According to r²SCAN+rVV10, tetragonal KHF2 has an incompressibility of 35 GPa. In the lab, it shows a bulk modulus of 25.1 GPa (powder).
At the r²SCAN level, TiZrBa2O6 in Fm-3m shows a heat of formation of -3.50 eV/atom.
At the r²SCAN level, Cs2Li2PbO4 in P-1 shows a magnetic moment per atom of 0.00 Bohr magnetons per atom.
According to r²SCAN, Mg2Mo3F15 in P2/m has an average volume per atom of 16.3 A^3/atom.
According to r²SCAN, chalcopyrite InAgTe2 has a heat of formation of -0.38 eV/atom. In experiments on InAgTe2 (I-42d), the formation enthalpy is -123 kJ/mol.
At the r²SCAN+rVV10 level, PtNaKTe2 in C2/m shows a magnetic moment per atom of 0.00 Bohr magnetons per atom.
According to r²SCAN, MgK4Te3O12 in Im-3m has a crystal density of 5.01 g/cc, a ΔE vs. competing phases of 47 meV per atom and an atomisation energy per atom of 3.87 eV/atom.
At the r²SCAN level, La3SiBi2 in C2/m shows a heat of formation of -1.00 eV/atom.
According to PBE, CaSO4 in Cmcm has an average volume per atom of 13.3 A^3/atom. Experiment gives it a volume of 12.73 Å³/atom (diffraction).
According to r²SCAN, ScRbSiO4 in I-4 has an ε_∞ (r2SCAN) of 2.48.
At the r²SCAN level, BiNiCa in Pnma (treated as non-magnetic) shows a heat of formation of -0.50 eV/atom.
At the DD-r²SCANH with spin-orbit coupling level, Sc2Sr3O5Se in P4/mmm shows a computed E_g of 5.04 eV.
According to r²SCAN, CrMgO4 in Cmcm has a magnetic moment per atom of 0.00 Bohr magnetons per atom.
At the r²SCAN+rVV10 level, CrCs2Se2 in Ibam shows a computed minimum vertical gap between the valence and conduction bands of 0.83 eV.
According to r²SCAN, Ga10Pb3GeO20 in C2/m has an average volume per atom of 13.0 A^3/atom. When it is measured, the volume is 12.95 Å³/atom (diffraction).
At the PBE level, Al2ZnGd6Li in Cmm2 shows a maximum local magnetic moment of 7.49 μB, a saturation magnetisation μ_0M_s of 2.07 T, an abs((N_↑ − N_↓)/(N_↑ + N_↓)) at E_F of 7 % and a ferromagnetic stabilization energy relative to the lowest competing magnetic order of 21 meV per magnetic atom.
At the PBE level, CoFeMg in Imma shows a computed E_g of 0.00 eV.
At the HSE06 level, W2BiNaO8 in P2/c shows a heat of formation of -1.96 eV/atom.
According to r²SCAN, Gd2SrSe4 in Fd-3m has a magnetic moment per atom of 0.00 Bohr magnetons per atom.
According to r²SCAN+rVV10, CrAlF5 in C2/c has an average volume per atom of 11.7 A^3/atom.
According to r²SCAN+rVV10, Ru2AgCsO6 in P-31m has an average volume per atom of 16.7 A^3/atom.
At the r²SCAN level, scheelite VLuO4 shows a magnetic moment per atom of 0.00 Bohr magnetons per atom.
At the r²SCAN level, CrGeVAsO8 in Imm2 shows a maximum local magnetic moment of 2.28 μB, a saturation magnetisation μ_0M_s of 0.00 T and a ferromagnetic stabilization energy relative to the lowest competing magnetic order of -1.9 meV per magnetic atom.
At the r²SCAN level, Rh5Co3 in P4/mmm shows a heat of formation of 0.03 eV/atom.
At the HSE06 level, TaCuRb2Se4 in C2 shows a computed E_g of 2.64 eV.
At the PBE level, In8CoCe2 in P4/mmm shows a heat of formation of -0.32 eV/atom.
At the r²SCAN+U level, FeRbF4 in P4/mmm shows an average volume per atom of 16.2 A^3/atom. As measured, FeRbF4 (Pbcm) has a volume of 15.10 Å³/atom (diffraction).
At the r²SCAN level, NeBe3AlF9 in R32 shows a computed E_g of 9.17 eV.
At the HSE06 level, La2Se2S in Pnma shows a heat of formation of -2.34 eV/atom.
According to r²SCAN+rVV10, GaInCdTe4 in I-4 has a heat of formation of -0.45 eV/atom.
According to PBE, CuSrAs in P63/mmc has an average volume per atom of 22.8 A^3/atom.
According to r²SCAN, Y2GaGe2 in P4/mbm has a heat of formation of -0.79 eV/atom.